Calculated properties

AgAsCaO4 (Cmcm, orthorhombic)
functional: MACE-MPA-0+D3(BJ) (machine-learned potential)
minimum optical phonon frequency ω_min at the Γ point (imaginary modes negative): 31.46 1/cm

KSnO3 (potassium tin oxide) (P4mm, tetragonal)
functional: r2SCAN
E_f: -1.3 eV/atom

AgAuLi2S4Sn (I222, orthorhombic)
functional: LDA
electron band mass: 0.21 m₀

SrGa2Al4 (Cmmm)
functional: PBEsol
cell volume per atom: 20 Å³ per atom

F6IRb (R-3, rhombohedral)
functional: r2SCAN+D3(BJ)-ATM
minimum optical phonon frequency ω_min at the Γ point (imaginary modes negative): -87.02 1/cm
relative permittivity εr (electronic contribution, averaged over directions): 2.386
n_avg (long-wavelength limit, mean over directions): 1.545
refractive index difference ne − no: 0.028

ordered In0.2Al0.8N (R-3m, rhombohedral), +1.6% (0001) biaxial strain
functional: DSH
remark: doubtful: differences from other cells or methods may come from unequal k-meshes, smearings or other settings
calculated minimum direct band gap: 4.749 eV
experiment: In0.2Al0.8N (alloy, P63mc): band gap 4.44 eV (film, in the basal plane, 300 K, spectroscopic ellipsometry)

AgSbSn (Pmc21, orthorhombic)
functional: PBEsol
E_f: 0.0 eV/atom

ordered In0.25Ga0.75Sb (P-43m, cubic)
functional: PBEsol0
cell volume per atom: 29 Å³ per atom